First-principles data

1. rock-salt SrO in Fm-3m, +0.5% uniaxial strain along [110]: SG4 theoretical smallest valence-to-conduction band gap at the same k-point 3.227 eV; vs expt.: unstrained SrO (NaCl type, Fm-3m): smallest direct gap 5.79 eV (single crystal, 2 K, direct gap at X point)
2. zinc zirconium oxide (Zn2ZrO4) in Imma: DFT-HSE06 theoretical smallest valence-to-conduction band gap at the same k-point 4.379 eV
3. SiO2 in I-42d, +3% uniaxial strain along [110], other dimensions held: DFT (LDA) theoretical smallest valence-to-conduction band gap at the same k-point 5.591 eV; vs expt.: unstrained SiO2 (P42/mnm): optical gap 8.75 eV (single crystal, 290 K, optical absorption threshold)
4. BaSiSe3 in C2/m: DFT-PBEsol theoretical smallest valence-to-conduction band gap at the same k-point 2.094 eV
5. cobalt antimonide (CoSb3) in Im-3, under 1 GPa pressure: DFT-HSE06 theoretical smallest valence-to-conduction band gap at the same k-point 0.826 eV; vs expt.: CoSb3 (skutterudite, Im-3) at ambient pressure: band gap 0.03 eV (ultraviolet photoemission spectroscopy)
6. gallium arsenide (GaAs) in P4_2/mnm, (001) biaxial strain, ε_∥ = +3.6%, ε_⊥ = 0: evGW0@r2SCAN theoretical smallest valence-to-conduction band gap at the same k-point 0.908 eV; vs expt.: unstrained GaAs (sphalerite, F-43m): band gap 1.42 eV (298 K)
7. LuAlCl6 in C2: optB88-vdW theoretical smallest valence-to-conduction band gap at the same k-point 4.547 eV
8. CMgN2 in P6_3/mmc, +1.5% shear deformation between [1-100] and [11-20]: B1WC theoretical smallest valence-to-conduction band gap at the same k-point 5.256 eV
9. potassium strontium tin telluride (K2SrSnTe4) in I-42m, uniaxial strain ∥ [100]: +0.75%: HISS+SOC theoretical smallest valence-to-conduction band gap at the same k-point 1.908 eV
10. antiperovskite OPbSr3, (110) biaxial strain, ε_∥ = +2%, ε_⊥ = 0: HISS+SOC (remark: doubtful: the gap is so narrow that the bands may be crossed or inverted) theoretical smallest valence-to-conduction band gap at the same k-point 0.042 eV
11. rhombohedral BaBiO3 in R-3, under biaxial strain of +2.25% in the (11-20) plane: HSE03 (remark: doubtful: the cells may differ in a second way, such as a distortion that only some of them made, so their differences needn't come from the stated change) theoretical smallest valence-to-conduction band gap at the same k-point 1.603 eV
12. HgK2Se4Si in I-42m, +2.4% uniaxial deformation along [001], cell otherwise fixed: M11 theoretical smallest valence-to-conduction band gap at the same k-point 6.914 eV
13. Be3HgS3Se in R3m, uniaxial strain ∥ [11-20]: +1%: AM05 theoretical smallest valence-to-conduction band gap at the same k-point 1.304 eV
14. rubidium copper vanadium sulfide (RbCu2VS4) in Ama2: BLYP theoretical smallest valence-to-conduction band gap at the same k-point 1.254 eV; vs expt.: band gap 1.45 eV (optical measurement)
15. Na2O4SbY in P2/m: DFT-HSE06 theoretical smallest valence-to-conduction band gap at the same k-point 2.659 eV, hole effective mass m_h* harmonically averaged over directions 0.931 mₑ, isotropic shear modulus μ (Hill approximation) 48.45 GPa, Young's modulus E in the Hill approximation 122.5 GPa, Hill-averaged Poisson ratio 0.264, aggregate compressional wave velocity V_P 5.642 km s⁻¹
16. CN4Na4Si in C2/m: DFT-HSE06 theoretical smallest valence-to-conduction band gap at the same k-point 2.341 eV
17. MgO2 in Pa-3, -1.5% biaxial strain in the (001) plane: DFT-HSE06 theoretical smallest valence-to-conduction band gap at the same k-point 6.737 eV, strain-induced change in total energy 4.084 meV per atom, avg. in-plane stress (+ = tension) -4.753 GPa; vs expt.: MgO2 (Pa-3): optical gap 4.41 eV (nanostructure, UV-Vis absorption)
18. Ta3N5 in Cmcm: mTASK theoretical smallest valence-to-conduction band gap at the same k-point 2.184 eV
19. AsB2P in Pmc2_1: GFN1-xTB (tight binding) theoretical smallest valence-to-conduction band gap at the same k-point 2.464 eV
20. MgCd3S4 in P-43m: DFT-r2SCAN theoretical smallest valence-to-conduction band gap at the same k-point 2.107 eV
21. magnesium gallium oxide (MgGa2O4) in Cmcm, constrained to the MgAl2O4 lattice: r2SCAN0 theoretical smallest valence-to-conduction band gap at the same k-point 7.535 eV
22. ScTl2InCl6 in R3: DD-PBE0 theoretical smallest valence-to-conduction band gap at the same k-point 4.521 eV
23. barium scandium oxide (Ba3Sc2O6) in I4/mmm: GW (G0W0@HSE06) theoretical smallest valence-to-conduction band gap at the same k-point 3.630 eV
24. scandium vanadium oxide (ScVO4) in C2/m: DFT-HSE06 theoretical smallest valence-to-conduction band gap at the same k-point 3.947 eV; vs expt.: ScVO4 (I41/amd): optical gap 3.49 eV (77 K, lowest band of the luminescence excitation spectrum)
25. gallium aluminum arsenide (GaAl4As5) in I-4m2, constrained to the GaAl4P5 lattice: r2SCAN0 theoretical smallest valence-to-conduction band gap at the same k-point 2.911 eV
26. cesium lithium antimonide (CsLi2Sb) in Amm2: LMBJ theoretical smallest valence-to-conduction band gap at the same k-point 1.850 eV
27. MgZn6Se7 in R3m: DFT-PBEsol theoretical smallest valence-to-conduction band gap at the same k-point 1.304 eV
28. Sr2CuInO3S in P4/nmm, +0.8% biaxial strain in the (001) plane: DFT-r2SCAN theoretical smallest valence-to-conduction band gap at the same k-point 1.169 eV; vs expt.: unstrained Sr2CuInO3S (P4/nmm): band gap 2.29 eV (powder, diffuse reflectance)
29. strontium zirconium nitride (SrZrN2) in R-3m, under biaxial strain of +3.6% in the (0001) plane: vdW-DF2 theoretical smallest valence-to-conduction band gap at the same k-point 0.885 eV
30. BiGa2InP2 in Cm: DFT-HSE06 theoretical smallest valence-to-conduction band gap at the same k-point 0.297 eV, hole effective mass m_h* harmonically averaged over directions 0.058 mₑ
31. MgCd2Te3 in P3m1: M06 theoretical smallest valence-to-conduction band gap at the same k-point 2.266 eV
32. Cd4HgSeTe4 in I-4: B3LYP theoretical smallest valence-to-conduction band gap at the same k-point 1.329 eV